Computed values

Task: estimate the PET-OMat-S (machine-learned potential) result for TiV2NbO8 (C2/m).
Answer: average volume per atom 11.1 Å³/atom

Q: What does PET-OMat-S (machine-learned potential) give for the Ag-Cu-Sn compound Ag2CuSn (No. 156)?
A: The average volume per atom is 18.6 Å³/atom.

In the lab, TiO2 (P42/mnm) shows a volume of 10.39 Å³/atom (diffraction).
Q: What does rigid-ion Morse (force field) give for the titanium oxide TiO2 (No. 227)?
A: The average volume per atom is 23.3 Å³/atom.

Task: estimate the DFT-PBE result for HfTaC2 (Cm) (-1% biaxial strain in the (001) plane).
Answer: average volume per atom 11.6 Å³/atom

Q: What does RPBE give for the sodium gold zinc oxide NaAuZnO2 (No. 107) (at 7.5 GPa)?
A: The average volume per atom is 14.2 Å³/atom.

Task: estimate the PET-OMat-S (machine-learned potential) result for AuCdGe8 (Cmmm).
Answer: average volume per atom 21.7 Å³/atom

Q: What does DFT-PBE give for the hafnium tungsten molybdenum nitride HfWMo2N4 (No. 10) (at 2 GPa)?
A: The average volume per atom is 10.5 Å³/atom.

In the lab, Fe (Fm-3m) shows a volume of 11.58 Å³/atom (diffraction).
Task: estimate the DFT-PBEsol result for Fe (Fm-3m) (remark: doubtful).
Answer: average volume per atom 9.9 Å³/atom